Computed values

[r2SCAN] HfSiSe (P4/nmm, no. 129), +2% biaxial strain in the (001) plane: volume = 18.5 Å³ per atom; vs observed: unstrained HfSiSe (P4/nmm): volume 18.27 Å³/atom (diffraction)
[MACE-MPA-0 (machine-learned potential)] quartz (SiO2) (P3_221, no. 154), +2.25% uniaxial strain along [0001]: volume = 13.6 Å³ per atom; vs observed: unstrained SiO2 (P3221): volume 12.56 Å³/atom (diffraction)
[CHGNet 0.3.0 (machine-learned potential)] ordered GaSb0.25As0.75 (P-43m, no. 215): volume = 25.3 Å³ per atom
[SevenNet-0 (machine-learned potential)] LiAgCl2 (R-3m): volume = 19.7 Å³ per atom
[PBEsol+D3] wurtzite ZnS: volume = 18.7 Å³ per atom; vs observed: volume 19.81 Å³/atom (diffraction)
[PBEsol] Mn2Fe2Co10NiPd (I4/mmm, no. 139), +2% biaxial strain in the (001) plane: volume = 11.0 Å³ per atom
[PBEsol] Sr2HfSnO6 (P4/m), at 8 GPa: volume = 12.8 Å³ per atom
[LDA] PtNiGeSi (P2_1, no. 4), -0.75% uniaxial strain along [100]: volume = 13.6 Å³ per atom